1. Sr2IrNbO6 (space group I4/m): r2SCAN+rVV10 volume 12.5 Å^3/atom
2. CaAu2Cl4 (space group I4/mcm): DFT-HSE06 volume 25.6 Å^3/atom
3. ordered Mg<sub>0.25</sub>Hg<sub>0.25</sub>Cd<sub>0.5</sub>Te (space group C2): r2SCAN+rVV10 volume 32.2 Å^3/atom
4. Cs<sub>2</sub>AgRhF<sub>6</sub> (space group Fm-3m): r2SCAN+rVV10 volume 16.9 Å^3/atom
5. LaScS<sub>2</sub> (space group R-3m): DFT-r2SCAN volume 21.4 Å^3/atom
6. Sr2GaTaN4 (space group I-4): DFT-PBE volume 16.3 Å^3/atom
7. ottemannite (Sn2S3) (space group Pnma): DFT-r2SCAN volume 24.9 Å^3/atom; vs measured: volume 23.34 Å³/atom (diffraction)
8. Tl<sub>2</sub>SrO<sub>2</sub> (space group R-3m): optB86b-vdW volume 20.8 Å^3/atom
9. MgB (space group P6<sub>3</sub>/mmc): DFT-r2SCAN volume 12.6 Å^3/atom
10. Th<sub>2</sub>RhIrSi<sub>2</sub> (space group P-6m2): DFT-r2SCAN volume 20.8 Å^3/atom
11. SnICl (space group P21/m): rev-vdW-DF2 volume 31.9 Å^3/atom
12. YRu2As2 (space group I4/mmm): DFT-PBEsol volume 17.1 Å^3/atom